DFT results

[DFT (PBEsol)] β-cesium trichlorochromate(II), (100) face, 18.6 Å film (remark: not the ground state): largest spin moment on one atom = 3.306 μB
[HSE03] YSc4InN6 (space group C2): calculated widest gap near the Fermi level = 1.605 eV, calculated gap between filled and empty levels = 1.605 eV
[DFT (PBEsol)] L12 TiRh3, V_Rh (q = 0), 32-atom cell, Ti-rich: defect formation energy = 2.0 eV
[DFT (PBE)] β-elemental tin (space group I41/amd): lattice constant a = 5.932 Å, lattice constant c = 3.228 Å, density = 6.941 g/cm³, mean distance to the nearest neighbour = 3.074 Å, shortest distance between two atoms = 3.074 Å [measured: a = 5.83 Å (β), density = 7298 kg/m³ (β, white, 298 K)]
[r2SCAN meta-GGA] zinc-blende indium(III) antimonide (space group F-43m), (110) face, 14.1 Å film: ionization potential = 4.7 eV [measured: ionisation energy = 4.77 eV (single crystal, (110) face, photoelectric threshold)]
[DFT-LDA] 3R-molybdenum(IV) selenide (space group R3m), isolated sheet, 1 layer: cleavage energy = 0.2 J/m²
[DFT (PBEsol)] IrPtNi2Si4 (space group Pm), Ge substituting for Si (next to 2 Ir, 3 Ni and 1 Pt), 12.5% Ge: density of states within about 0.4 eV of the Fermi level = 0.310 states/eV per atom
[DFT (PBE)] Pt4GeSi (space group C2/m), In_Si, 1 in 4: lattice constant a = 7.474 Å, lattice constant b = 4.025 Å, lattice constant c = 7.477 Å, mean distance from the doped site to its 8 nearest neighbours = 2.689 Å, change in volume per atom = 3.215 %
[DFT (PBE)] ScIn2N3 (space group Cmc21), (100) surface, 10.7 Å film: surface energy = 1.3 J/m²
[HSE06@PBE] wurtzite cadmium(II) telluride, (10-10) face, 15.8 Å film: electron affinity = 3.8 eV [measured: CdTe (cubic, F-43m): electron affinity = 4.4 eV]
[rVV10] WMoTe4 (space group Cm), sheet, 2 layers (remark: doubtful): ionization potential = 4.9 eV
[r2SCAN meta-GGA] Ga4AlP2N3 (space group Cm): mean electron mass = 0.14 electron masses
[DFT (PBEsol)] PtSeTe (space group P3m1), (11-20) face, 11.8 Å film: surface energy = 1.0 J/m²
[DFT (PBEsol)] BiYO2Te (space group I4mm), (100) face, 3.9 Å film: calculated smallest direct gap = 1.747 eV
[DFT-LDA] TaMoN2 (space group P-3m1), (10-10) face, 9.9 Å film: work function = 4.6 eV
[HSE06@PBE] InGaN2 (space group Pmn21), (100) face, 10.2 Å film: calculated smallest direct gap = 1.676 eV [measured: In0.5Ga0.5N (alloy, wurtzite, P63mc): band gap = 1.75 eV (film, 295 K, optical absorption)]